Calculated properties

Crystal & Space group & System & measured & Theory & Remark & Result \\
\hline
PtS & P42/m & +2% biaxial strain in the (100) plane, other dimensions held & - & r2SCAN meta-GGA & doubtful: two programs disagree under PBEsol & energy relative to the unstrained cell 14.58 meV/atom \\
Ni2PtPdZr4Si4 & Pm & - & - & HSE03 & - & calculated smallest direct gap 0.932 eV \\
TlRh2Nb2Sb & I-42d & - & - & DFT (PBEsol) & - & mean electron mass 0.26 m_e \\
Al5Cu4Mn & P4/mmm & - & - & DFT (PBEsol) & - & density 5.787 g/cm³; mean distance to the nearest neighbour 2.529 Å; lattice constant a 2.967 Å; lattice constant c 14.48 Å; mean distance from the Al site to its 12 nearest neighbours 2.676 Å \\
BiTi2Sc2Sb & I4mm & - & - & DFT (PBEsol) & - & energy of formation -0.61 eV/atom \\
Rh4Ir & R-3m & - & - & HSE06 hybrid DFT & - & energy of formation -0.01 eV/atom \\
InGaAl2N4 & C2/m & - & - & HSE06 hybrid DFT & - & calculated smallest direct gap 3.543 eV \\
Sc8AsP5Se2 & Immm & - & - & SevenNet-l3i5 (machine-learned potential) & - & volume 19.4 Å³/atom \\
tetragonal HfSrO3 & I4/mcm & at 3 GPa & HfSrO3 (cubic perovskite, Pm-3m) at ambient pressure: band gap = 6.1 eV & r2SCAN meta-GGA & - & calculated band gap 4.72 eV \\
C10H8I2F2N2Pt & P-1 & at 0.5 GPa & - & DFT-LDA & doubtful & mean electron mass 2.18 m_e \\
Ni6Ru4Co3Fe & Pm & - & - & HSE06 hybrid DFT & doubtful: the cell isn't fully relaxed & volume 12.5 Å³/atom \\
Bi2OsLiO6 & R3 & - & - & SevenNet-0 (machine-learned potential) & - & bulk modulus 53 GPa \\
Cd3PbTe4 & Pm-3m & on the lattice of Hg3PbTe4 & - & vdW-DF2 & - & density of states within about 0.2 eV of the Fermi level 0.545 states/eV per atom \\
Nb5BaO8 & P4/m & - & - & DFT-LDA & - & density of states within about 0.4 eV of the Fermi level 0.207 states/eV per atom \\
Ge2SnS3 & P-3m1 & - & - & WC & - & volume 20.5 Å³/atom \\
PdCo2Fe5 & R3m & - & - & HISS & - & net moment 2.39 μB/atom \\
Mo2As3 & C2/m & - & b = 3.235, c = 9.643 Å (quoted from ICSD 43184, on the paper's own axes) & r2SCAN meta-GGA & - & lattice constant a 13.39 Å; lattice constant b 3.278 Å; lattice constant c 9.659 Å; density 7.940 g/cm³; mean distance to the nearest neighbour 2.508 Å; β of the conventional cell 124.7 ° \\
Nb3Ta5N6 & C2/m & - & - & HSE06 hybrid DFT & - & elastic Debye temperature 551.6 K \\
AgGdOSe & P4/nmm & - & - & mBEEF & - & volume 18.7 Å³/atom \\
Al5CuPtNi & P4mm & - & - & r2SCAN meta-GGA & - & energy of formation -0.47 eV/atom \\
C4H7BrINTe2 & Cc & at 9 GPa & - & HSE06 hybrid DFT & - & lattice constant a 15.80 Å; lattice constant b 5.716 Å; lattice constant c 11.44 Å; density 4.574 g/cm³; mean distance to the nearest neighbour 1.433 Å; shortest distance from I to its first shell of neighbours 2.665 Å \\
Au8Mo & I4/mmm & - & - & HSE06 hybrid DFT & - & calculated band gap 0.00 eV \\
TiMg2O4 & Imma & -2.4% biaxial strain in the (010) plane, other dimensions held & - & r2SCAN0 & - & calculated smallest direct gap 6.231 eV \\
Al2Co3B2 & Cmmm & - & - & r2SCAN meta-GGA & - & energy of formation -0.33 eV/atom \\